Simulation summary

CoGa2O6 (Pnnm, no. 58) (ferromagnetic configuration) was studied in BEEF-vdW, where its density of states within about 0.4 eV of the Fermi level equals 0.474 states/eV per atom, its spin polarisation near the Fermi level equals -82.98 % and its largest spin moment on one atom equals 1.061 μB. ZnSb2O6 (C2/m, no. 12) was studied in LDA, where its energy of formation equals -1.41 eV/atom. Within vdW-DF3-opt2, Ta2MoSiC4 (P3m1, no. 156) is found to have a volume of 12.9 Å³/atom. Sr4Mg5La (P4/mmm, no. 123) was studied in HSE06, where its theoretical band gap equals 0.00 eV. Within r2SCAN+D3(BJ), V3Te2Se4 (Cm) (-2% uniaxial strain along [010]) is found to have a lattice constant a of 13.94 Å, a lattice constant b of 3.330 Å, a lattice constant c of 8.813 Å, a density of 6.319 g/cm³, a mean distance to the nearest neighbour of 2.467 Å and a shortest distance from Te to its first shell of neighbours of 2.550 Å. Within vdW-DF-cx, AgAl3In2Se8 (P-4, no. 81) is found to have a theoretical smallest direct gap of 0.957 eV. Within MVS, EuHCl (P4/nmm) (-0.5% uniaxial strain along [110]) is found to have a largest spin moment on one atom of 6.625 μB. Within MS2, Cs2LiCrH6 (P-3m1, no. 164) is found to have a mean electron mass of 1.20 m_e. AuCuIn2O2Se2 (P-4m2, no. 115) was studied in revTPSS, where its density of states within about 0.2 eV of the Fermi level equals 0.240 states/eV per atom. TiZrBi (P4/nmm, no. 129) was studied in r2SCAN, where its volume equals 22.6 Å³/atom. RuPd4IrSi3 (Amm2, no. 38) was studied in optB86b-vdW, where its density of states within about 0.2 eV of the Fermi level equals 0.582 states/eV per atom. Within PBEsol, AlIn2N2P (P3m1, no. 156) is found to have a volume of 16.5 Å³/atom. Within LDA, C7H6ClNO2 (P-1, no. 2) (under 6 GPa) (remark: doubtful) is found to have a mean electron mass of 1.52 m_e. TaZr2S2Se4 (P3m1, no. 156) (lattice fixed to that of TaMo2S2Se4) was studied in rev-vdW-DF2, where its density of states within about 0.2 eV of the Fermi level equals 0.646 states/eV per atom. LiVPO5 (Pnma, no. 62) was studied in r2SCAN, where its largest spin moment on one atom equals 1.014 μB. CoNi2Ge4 (C2/m, no. 12) (lattice fixed to that of CoPt2Ge4) was studied in optPBE-vdW, where its density of states within about 0.2 eV of the Fermi level equals 0.488 states/eV per atom. Cu5Cd2Al (I4/mmm, no. 139) was studied in MACE-MPA-0 (machine-learned potential), where its bulk modulus equals 106 GPa. Within PBEsol, VIrCoNi (Pmmm) (remark: doubtful) is found to have a magnetocrystalline anisotropy (positive for an easy axis) of -0.047 meV/atom and a magnetocrystalline anisotropy per volume (positive for an easy axis) of -0.647 MJ/m³. RuNi3Co3Al (R3m, no. 160) was studied in r2SCAN, where its net moment equals 1.00 μB/atom. Within r2SCAN, Pd2Ni3In3 (P-62m, no. 189) is found to have a volume of 16.1 Å³/atom. orthorhombic PdSi was studied in HSE06, where its density of states within about 0.2 eV of the Fermi level equals 0.189 states/eV per atom. PbZn4S5 (I-4m2, no. 119) was studied in r2SCAN, where its hole mass (harmonic mean over directions) equals 0.449 m_e. La2Ga2In2O (I4/mmm, no. 139) was studied in HSE06, where its theoretical band gap equals 0.00 eV. Within HSE06, PtZn7 (Fm-3m, no. 225) is found to have a theoretical band gap of 0.00 eV. Ag2CuAl2 (I4mm, no. 107) was studied in r2SCAN, where its energy of formation equals -0.04 eV/atom. Within r2SCAN, ScVTa2O8 (P2, no. 3) (biaxial ε∥ = -1.5%, (001) plane) is found to have a largest spin moment on one atom of 1.823 μB, an energy relative to the unstrained cell of 6.100 meV/atom and a mean in-plane stress, positive in tension of -5.457 GPa. Within r2SCAN, InGa2Al3Sb6 (R3, no. 146) is found to have an elastic constant C13 of 23.39 GPa, an elastic constant C33 of 113.5 GPa, an elastic constant C44 of 24.90 GPa, a Poisson's ratio (Hill average) of 0.255, a Vickers hardness (empirical estimate) of 4.652 GPa and a longitudinal speed of sound in a polycrystal of 4.380 km/s. As measured, unstrained CuNbO3 (C2/m) has a volume of 13.54 Å³/atom (diffraction). Within MACE-MPA-0 (machine-learned potential), CuNbO3 (P21/c, no. 14) (biaxial ε∥ = -0.8%, (100) plane) is found to have a volume of 11.6 Å³/atom. Within r2SCAN+D3(BJ), C12Cl8N4S2 (C2/m, no. 12) (under 3 GPa) (remark: doubtful: the gap is so narrow that the bands may be crossed or inverted) is found to have a theoretical smallest direct gap of 0.160 eV. A 2D slab of ordered W0.5Mo0.5O3 (isotropic in-plane strain of +1.6%) was studied in LDA+SOC (remark: doubtful), where its ionization energy equals 8.56 eV. InS (Pnnm, no. 58) (strained +1.5% in shear between [010] and [001]) was studied in mBEEF, where its hole mass (harmonic mean over directions) equals 0.598 m_e. Within PBEsol, YGaF6 (Fm-3m, no. 225) is found to have a volume of 16.6 Å³/atom.